Simulation summary

- In4Bi in P-3m1, +0.8% uniaxial strain along [1-100]: MACE-MPA-0 (machine-learned potential) lowest optical phonon at the zone centre (negative if imaginary) 11.84 cm⁻¹
- intermetallic NiSn<sub>4</sub> in No. 139, ε<sub>biax</sub> = -1.2% in the (001) plane: DFT-r2SCAN lowest optical phonon at the zone centre (negative if imaginary) 37.26 cm⁻¹
- Ag<sub>2</sub>CdZrTe<sub>4</sub> (silver cadmium zirconium telluride) in No. 121: PET-OMat-S (machine-learned potential) lowest optical phonon at the zone centre (negative if imaginary) 25.11 cm⁻¹
- ZrPtSn in F-43m, +3% uniaxial strain along [001], other dimensions held: DFT-r2SCAN lowest optical phonon at the zone centre (negative if imaginary) 153.2 cm⁻¹
- Sc2InN3 in Immm, -0.8% biaxial strain in the (010) plane: DFT-r2SCAN lowest optical phonon at the zone centre (negative if imaginary) 148.0 cm⁻¹, mean lattice thermal conductivity at 300 K 17.08 W/(m K), mean lattice thermal conductivity at 300 K with a single isotope of each element 17.10 W/(m K)
- BaSrPb<sub>4</sub>As<sub>4</sub> (barium strontium lead arsenide) in No. 10: r²SCAN+rVV10 lowest optical phonon at the zone centre (negative if imaginary) 44.03 cm⁻¹
- spinel CdAl2O4 in Fd-3m: DFT-r2SCAN lowest optical phonon at the zone centre (negative if imaginary) 140.8 cm⁻¹, mean electronic relative permittivity 3.441, long-wavelength refractive index (mean over directions) 1.855, birefringence (extraordinary less ordinary index) 0.000
- NaMgSbO<sub>4</sub> in No. 82, pressure: 20 GPa: DFT-PBEsol lowest optical phonon at the zone centre (negative if imaginary) 155.6 cm⁻¹
- intermetallic Hf<sub>2</sub>CuNi in No. 38: SevenNet-0 (machine-learned potential) lowest optical phonon at the zone centre (negative if imaginary) 61.14 cm⁻¹
- Mg<sub>3</sub>ZnSeTe<sub>3</sub> in No. 160: DFT-PBEsol lowest optical phonon at the zone centre (negative if imaginary) 27.21 cm⁻¹
- Pb<sub>6</sub>S<sub>5</sub>Te in No. 12: SevenNet-0 (machine-learned potential) lowest optical phonon at the zone centre (negative if imaginary) -39.36 cm⁻¹
- carbon disulfide (CS<sub>2</sub>) in No. 64, pressure: 1.5 GPa: DFT (LDA) lowest optical phonon at the zone centre (negative if imaginary) 74.39 cm⁻¹
- intermetallic Mg<sub>3</sub>Rh<sub>2</sub>PdIn<sub>3</sub> in No. 189: DFT-PBEsol lowest optical phonon at the zone centre (negative if imaginary) 80.84 cm⁻¹, resistivity from phonons at 300 K (in the basal plane) 13.63 μΩ cm, resistivity from phonons at 300 K (along c) 26.61 μΩ cm, electron-phonon coupling constant λ 0.320, electrons' mean free path at 300 K 9.472 nm
- CuHfP<sub>2</sub> (copper hafnium phosphide) in No. 129: MACE-MPA-0 (machine-learned potential) lowest optical phonon at the zone centre (negative if imaginary) 66.77 cm⁻¹
- In<sub>3</sub>Ga<sub>2</sub>P<sub>3</sub>As<sub>2</sub> in No. 44, ε<sub>biax</sub> = +1% in the (001) plane: DFT-PBEsol lowest optical phonon at the zone centre (negative if imaginary) 49.06 cm⁻¹
- intermetallic YHfIrZn in No. 216: DFT-HSE06 lowest optical phonon at the zone centre (negative if imaginary) 45.89 cm⁻¹
- zinc indium selenide (ZnIn<sub>2</sub>Se<sub>4</sub>) in No. 111, ε<sub>biax</sub> = +1% in the (001) plane: PET-OMat-S (machine-learned potential) lowest optical phonon at the zone centre (negative if imaginary) 57.25 cm⁻¹
- Ta<sub>3</sub>C<sub>2</sub> (tantalum carbide) in No. 167: DFT-HSE06 lowest optical phonon at the zone centre (negative if imaginary) 111.7 cm⁻¹
- Cd<sub>5</sub>ZnSTe<sub>5</sub> in No. 156: Stillinger-Weber (force field) lowest optical phonon at the zone centre (negative if imaginary) 26.09 cm⁻¹
- Hf<sub>2</sub>TiC<sub>2</sub> (hafnium titanium carbide) in No. 166: PET-OMAD-S (machine-learned potential) lowest optical phonon at the zone centre (negative if imaginary) 89.52 cm⁻¹
- intermetallic Ru<sub>3</sub>Ga in No. 139: DFT-r2SCAN lowest optical phonon at the zone centre (negative if imaginary) 113.3 cm⁻¹
- RbLi2YCl6 in R-3, at 6 GPa: r²SCAN+D3(BJ)-ATM lowest optical phonon at the zone centre (negative if imaginary) 50.29 cm⁻¹, mean electronic relative permittivity 2.780, long-wavelength refractive index (mean over directions) 1.667, birefringence (extraordinary less ordinary index) -0.075
- InAlO<sub>3</sub> (indium aluminum oxide) in No. 12: MACE-MPA-0+D3(BJ) (machine-learned potential) lowest optical phonon at the zone centre (negative if imaginary) 94.66 cm⁻¹
- In<sub>2</sub>Ga<sub>2</sub>As<sub>3</sub>Sb in No. 156, uniaxial strain ∥ [1-100]: -0.8%: DFT-PBEsol lowest optical phonon at the zone centre (negative if imaginary) 27.19 cm⁻¹
- intermetallic AlCu in No. 191: DFT-r2SCAN lowest optical phonon at the zone centre (negative if imaginary) 81.29 cm⁻¹
- SrCu2O4 in Pmna: DFT-PBEsol lowest optical phonon at the zone centre (negative if imaginary) 64.80 cm⁻¹
- Li<sub>2</sub>Al<sub>2</sub>SSe<sub>3</sub> in No. 5: DFT-r2SCAN lowest optical phonon at the zone centre (negative if imaginary) 87.62 cm⁻¹, mean electronic relative permittivity 4.436, long-wavelength refractive index (mean over directions) 2.106
- MgCd<sub>4</sub>O<sub>5</sub> (magnesium cadmium oxide) in No. 82, uniaxial strain ∥ [001]: -2.25%: DFT-PBEsol lowest optical phonon at the zone centre (negative if imaginary) 77.44 cm⁻¹
- ZrGa<sub>2</sub>Si (zirconium gallium silicide) in No. 123: PET-MAD-S 1.6 (machine-learned potential) lowest optical phonon at the zone centre (negative if imaginary) -168.9 cm⁻¹
- In<sub>3</sub>Al<sub>2</sub>P<sub>2</sub>Sb<sub>3</sub> in No. 160: GAM lowest optical phonon at the zone centre (negative if imaginary) 32.67 cm⁻¹
- CaY<sub>2</sub>S<sub>3</sub>O in No. 8: DFT-r2SCAN lowest optical phonon at the zone centre (negative if imaginary) 95.23 cm⁻¹, mean electronic relative permittivity 4.721, long-wavelength refractive index (mean over directions) 2.173
- zinc aluminate spinel in No. 227, under biaxial strain of -3% in the (110) plane, other dimensions fixed: DFT-r2SCAN lowest optical phonon at the zone centre (negative if imaginary) 201.3 cm⁻¹, mean electronic relative permittivity 3.175, long-wavelength refractive index (mean over directions) 1.782; vs experiment: unstrained ZnAl2O4 (Fd-3m): refractive index = 1.805 (at 589 nm)